Simulation summary

compound, space group, case, method, remark, result, measured
Rb2VBr6, Fm-3m, "neutral interstitial helium (He_i), 36-atom supercell", GGA-PBEsol, -, largest shift of a host atom 0.024 Å, -
VMn2Ga, Fm-3m, -, LDA+SOC, doubtful, "density of states within about 0.2 eV of the Fermi level 0.935 states/eV per atom; largest spin moment on one atom 1.449 μB; largest orbital moment on one atom, in size 0.037 μB", "ordered moment -1.28 μB (for Mn, 295 K, neutron diffraction at room temperature)"
Sr6Zn5Al, Cmmm, -, r²SCAN, -, density of states within about 0.4 eV of the Fermi level 0.650 states/eV per atom, -
LaTl5Te4(010) surface, C2/m, t_film = 4.6 Å, HSE, -, ionization energy 5.04 eV, -
Heusler FeCo2Ge, -, "zirconium atom occupying an iron lattice site (Zr_Fe), 1 in every 8 substituted", rMS-RPBEl, -, density of states within about 0.4 eV of the Fermi level 0.564 states/eV per atom; spin polarisation near the Fermi level -33.81 %; net spin moment of the cell 43.94 μB; largest spin moment on one atom 3.026 μB, -
pyrite-type GeN2(001) surface, -, t_film = 7.0 Å, DFT-LDA, doubtful: it includes the strain energy of another functional's geometry, surface energy 2.09 J/m2, -
WTi5C4Si2, P3m1, "Bi substituting for Si (next to 6 Ti), 1 in 8", GGA-PBEsol, -, density of states within about 0.4 eV of the Fermi level 0.318 states/eV per atom, -
Sb2Te3 (diantimony tritelluride), P-3m1, "2D sheet, 1 ML", rVV10, -, formation energy -0.03 eV/atom, -
In3Ga2P4Sb, P1, "neutral gallium-on-antimony antisite defect (Ga_Sb), relative to the pure elements, supercell of 40 atoms", DFT-LDA, doubtful: it includes the strain energy of another functional's geometry, formation energy 1.50 eV, -
Y3Au4Ga2(110) surface, C2/m, t_film = 8.2 Å, r2SCAN+SOC, -, calculated band gap 0.00 eV, -
HfTiAl4, F-43m, "lead atom occupying an aluminum lattice site (Pb_Al), 1 in every 32 substituted", DFT-LDA, doubtful: it includes the strain energy of another functional's geometry, substitution energy 2.25 eV, -
BaCa(100) surface, P4/nmm, t_film = 9.3 Å, HISS, -, work function 2.54 eV, -
Cd5HgTe6, C2, "(100) surface, 6.9 Å film", r²SCAN, -, calculated band gap 1.70 eV, -
Ca2AgIn, -, "(100)-oriented film, thickness ≈ 10 Å, indexed as {110} in the underlying cubic cell, Ba substituted for the outermost Ca", vdW-DF2, -, work function 2.98 eV, -
Ga8PAs7, Fmm2, "neutral arsenic-on-gallium antisite defect (As_Ga) (site 2 of 4), relative to the pure elements, supercell of 32 atoms", HSE, doubtful: it includes the strain energy of another functional's geometry, formation energy 2.64 eV, -
RuZn3, -, "(100)-oriented film, roughly 7 Å in thickness, outermost Zn sites occupied by Li", r²SCAN, -, density of states within about 0.2 eV of the Fermi level 0.396 states/eV per atom; spin polarisation near the Fermi level 10.42 %; largest spin moment on one atom 0.980 μB, -
InAl2As3, Cc, -, r2SCAN+D4, -, volume 24.3 Å³/atom, -
Cu2NiSnO4, P2/m, "zinc atom occupying a copper lattice site (Zn_Cu) (site 1 of 2), 1 in every 8 substituted", r²SCAN, "doubtful: the moment doesn't fit the electron count, so bands are partly filled on this k-mesh", net spin moment of the cell 7.834 μB; largest spin moment on one atom 1.658 μB, -
GeAs2Te4, R-3m, "scandium atom occupying a tellurium lattice site (Sc_Te) (3-fold site), 1 in every 16 substituted", SOGGA, doubtful: it includes the strain energy of another functional's geometry, substitution energy -1.01 eV, -
Sc2VC2, C2/c, -, r²SCAN, -, density of states within about 0.2 eV of the Fermi level 0.478 states/eV per atom, -
CdAlAsSe, R3m, -, GGA-PBEsol, -, calculated widest gap near the Fermi level 1.026 eV; calculated gap between filled and empty levels 1.026 eV, -
Ti5As2S, Pbam, -, r²SCAN, -, volume 15.6 Å³/atom, -
ZrSeTe, C2/m, "2D sheet, 1 ML", HSE06+D3(BJ), -, calculated smallest direct gap 0.609 eV, -
CaAu2AgAl2, P-3m1, -, rMS-RPBEl, -, density of states within about 0.2 eV of the Fermi level 0.349 states/eV per atom, -
La3AuZn2, -, "(110)-oriented film, roughly 8 Å in thickness, outermost Au sites occupied by Ag", HSE12s+SOC, -, work function 3.12 eV, -
Ru5Co3Ge2Si6, P4mm, -, GGA-PBEsol, -, lattice constant a 2.897 Å; lattice constant c 22.85 Å, -
BeZn4Te5, Cm, -, LC-ωPBE, -, calculated band gap 7.03 eV, -
W3Se5Te, Cm, -, GFN1-xTB (tight binding), doubtful: it relaxed to a cell whose proportions differ from the given one's by over 8%, volume 18.8 Å³/atom, -
CaF2-type platinum dialuminide, -, -, SCAN, -, density of states within about 0.4 eV of the Fermi level 0.372 states/eV per atom, -
Pd7Ag6, R-3m, "(10-11) surface, 4.4 Å film", r²SCAN, -, density of states within about 0.2 eV of the Fermi level 0.849 states/eV per atom, -
NpSi3, P4/mmm, -, optB88-vdW, -, density of states within about 0.4 eV of the Fermi level 1.121 states/eV per atom; largest spin moment on one atom 2.326 μB, -
Ga2AlB2P5(010) surface, Cm, t_film = 7.1 Å, DFT-LDA, -, electron affinity 4.73 eV, -